DFT results

rhombohedral AuPSSe (R3m), external pressure of 3 GPa; rSCAN; theoretical electronic band gap: 0.00 eV
trigonal GaAl3N4 (P3m1); r²SCAN; theoretical electronic band gap: 3.90 eV [experiment: Al0.75Ga0.25N (alloy, wurtzite, P63mc): band gap = 5.25 eV (film, 300 K, deep-UV photoluminescence)]
trigonal Ge2SbBiTe5 (P3m1); HSE; theoretical electronic band gap: 0.65 eV
orthorhombic Al2ZrO5 (Cmcm); optB86b-vdW; theoretical electronic band gap: 4.80 eV
monoclinic Cs4As3Cl3 (Cm), (001) biaxial strain, ε∥ = +2%, ε⊥ = 0; HSE06@PBE; theoretical electronic band gap: 1.03 eV
wurtzite CdSe; HSE06@PBE; theoretical electronic band gap: 1.37 eV [experiment: band gap = 1.7 eV (bulk)]
BaSrRu2O6 (Amm2), +2.4% uniaxial strain along [100], other dimensions held; GGA-PBEsol; theoretical electronic band gap: 0.00 eV
tetragonal PbSnTe2 (P4/mmm), +2.4% uniaxial deformation along [001], cell otherwise fixed; GGA-PBEsol; theoretical electronic band gap: 0.00 eV
hexagonal V3As2Se3 (P-62m), shear strain of +4.5% between the [0001] and [1-100] directions; GGA-PBEsol (remark: not the ground state); theoretical electronic band gap: 0.00 eV
trigonal Zr10Al6O (P-31m), biaxial ε∥ = -3.6%, (11-20) plane; r²SCAN; theoretical electronic band gap: 0.00 eV
monoclinic Ti2IrCu (P21/m); AM05; theoretical electronic band gap: 0.00 eV
monoclinic SiGe (Pm); HSEsol; theoretical electronic band gap: 0.86 eV [experiment: Si0.5Ge0.5 (alloy, amorphous): optical gap = 1.45 eV (film, hydrogenated a-Si,Ge:H, about 50 at.% Ge, glow discharge, Tauc plot)]
LiAuI4 (P21/c), +1.5% biaxial strain in the (001) plane, other dimensions held; HSE06@PBE; theoretical electronic band gap: 1.00 eV
rhombohedral Ba4PtO6 (R-3c); HSE06@PBE; theoretical electronic band gap: 3.39 eV
C15 TaCr2; r²SCAN; theoretical electronic band gap: 0.00 eV
MoTe4Br, nanosheet, uniaxial strain εyy = +2%, y in-plane and ⊥ shortest lattice vector; HSE06@PBE; theoretical electronic band gap: 1.51 eV